Computed values

| Formula | Symmetry | Case | Method | Result | experiment |
|---|---|---|---|---|---|
| ordered Sr3Al2As0.5P3.5 | P1, triclinic | - | r²SCAN | ε∞ (isotropic average) 7.358; static refractive index n(0) averaged over directions 2.712 | - |
| AlNiFeTa | F-43m, cubic | using the TaFeIrAl cell parameters | PET-OMat-S (machine-learned potential) | minimum optical phonon frequency ω_min at the Γ point (imaginary modes negative) 149.1 cm-1 | - |
| Al2InNiAu2Ti3 | Amm2, orthorhombic | using the Ti3Ir2NiInAl2 cell parameters | HSE | electronic density of states near the Fermi level (within about 0.2 eV) 0.397 states/eV per atom | - |
| InTlCl3 | R3, rhombohedral | (0001) in-plane biaxial strain of +1.5%, no out-of-plane cell relaxation | GGA-PBEsol | minimum optical phonon frequency ω_min at the Γ point (imaginary modes negative) 31.59 cm-1; ε∞ (isotropic average) 4.091; static refractive index n(0) averaged over directions 2.023 | - |
| AlGaInAs3 | P6_3mc, hexagonal | - | GGA-PBEsol | bulk modulus B0 64 GPa | - |
| In3Sc2YSe6 | C2/m, monoclinic | - | SevenNet-0 (machine-learned potential) | heat of formation -1.24 eV per atom | - |
| CdO | R3m, rhombohedral | - | r²SCAN | volume per atom 16.3 Å³ per atom | CdO (Fm-3m): volume 12.94 Å³/atom (diffraction) |
| Al3PtIr2Ti3 | P-62m, hexagonal | - | WC | computed band gap 0.00 eV | - |
| SnAgNi2 | Cmcm, orthorhombic | - | GGA-PBEsol | electronic density of states near the Fermi level (within about 0.2 eV) 0.552 states/eV per atom; G_Hill 37.92 GPa; polycrystalline Young's modulus (Hill) 105.0 GPa; Poisson's ratio νH in the Hill approximation 0.385; speed of sound (longitudinal, polycrystalline) 4.492 km/s; polycrystalline transverse sound velocity 1.942 km/s | - |
| α-Sn | Fd-3m | at 2 GPa | PET-OMAD-S (machine-learned potential) | volume per atom 33.2 Å³ per atom | Sn (Fd-3m) at ambient pressure: volume 34.19 Å³/atom (diffraction) |
| ZnAl3Ru6Ta2 | I4mm, tetragonal | - | MACE-MPA-0 (machine-learned potential) | polycrystalline transverse sound velocity 3.256 km/s; Debye temperature derived from elastic moduli 442.0 K | - |
| ordered In0.8Al0.2P0.8As0.2 | Imm2, orthorhombic | under biaxial strain of +3% in the (010) plane | GGA-PBEsol | strain energy per atom 17.90 meV per atom; avg. in-plane stress (+ = tension) 3.753 GPa | - |